DFT results

Crystal	Symmetry	System	Theory	Calculated band gap Eg [eV]	experimental value
SiC	P4₂/mnm, tetragonal	-	B1WC	3.0	SiC (4H, P63mc): band gap 3.26 eV (300 K)
rhombohedral BaTiO₃	R3m, rhombohedral	(101̄0)-plane biaxial strain: +2%	r2SCAN	2.8	unstrained BaTiO3 (tetragonal, P4mm): band gap 3.2 eV (approximate)
Cd₃AsBr₂Cl	Pm, monoclinic	in the Cd₃SbBr₂Cl lattice	HSE06	1.7	-
MgZnCd2Te2Se2	Cm	-	HSE06	1.7	-
YGaSe₃	P3m1, trigonal	-	HSE06+D3(BJ)	1.1	-
VIn3O4Cl4	Fmm2	-	r²SCAN0	4.5	-
InGaBAlP4	Pm	-2.4% uniaxial strain along [001]	LDA	0.6	-
Mg₃Cu₂In	P4/mmm, tetragonal	(001)-plane biaxial strain: +1.5%	HSE12	0.0	-
CsPtH₂	Cmcm, orthorhombic	-	PBEsol	0.0	-
TaNbAu₈	Cmmm, orthorhombic	-	HISS	0.0	-
Ta₁₀CoIr	C2/m, monoclinic	-	LDA+SOC	0.0	-
Pb₃MgSnS₅	R3m, rhombohedral	in the Pb₃CdSnS₅ lattice	HSE06	0.7	-
ZrTiB4	P6/mmm	1 + 1 superlattice	PBEsol	0.0	-
Ti₂AgAl₃	Cmmm, orthorhombic	-	r²SCAN+SOC	0.0	-
LaAgPb	P6₃mc, hexagonal	-	r2SCAN	0.0	-
LiMgLaPd₂	I4̄m2, tetragonal	-	HSE06	0.0	-
wurtz-stannite Ag₂CdSiS₄	-	(010)-plane biaxial strain: -1.2%	HSE06	2.3	unstrained Ag2CdSiS4 (Pmn21): band gap 2.56 eV (powder, diffuse reflectance)
GaAl7P8	P3m1	-	TASK	2.6	-
LaSCl	Pnma	-	optB88-vdW	1.7	-
CrVO4-type InPO₄	Cmcm, orthorhombic	-	GW (G0W0 from PBEsol)	5.0	band gap 4.5 eV (orthorhombic)
AgZn2GaSe4	I-42m	+2.4% uniaxial strain along [110]	PBEsol	0.6	-
Ta₂TiSi₃C₆	P3m1, trigonal	-	r2SCAN	0.0	-
Cd₄ZnSeTe₄	R3m, rhombohedral	-	HSE12s	1.3	-
PbNb₂O₆	C2/m, monoclinic	(001)-plane biaxial strain: +3%	ωB97X	8.6	-
CaLiZrIn	F-43m	-	HSE06	0.0	-
SnSi₅	P3m1, trigonal	(0001)-plane biaxial strain: +1.5%	B3PW91	1.3	-
SrInGeH	P3m1, trigonal	-	B3PW91	1.4	-
SiSe₂	Ibam, orthorhombic	under 6 GPa	r²SCAN+D3(BJ)	1.5	SiSe2 (phase not stated) at ambient pressure: band gap 2.4 eV
MgSnPAs	Cc, monoclinic	-	r2SCAN	1.3	-
Mg₂CdZnO₄	Cm, monoclinic	(001)-plane biaxial strain: +1%	HISS	3.8	-
SrBiBS₄	C2/m, monoclinic	(100)-plane biaxial strain: +2.4%	optB86b-vdW	1.9	-
Ga5AlP3As3	P3m1	-	HISS	2.1	-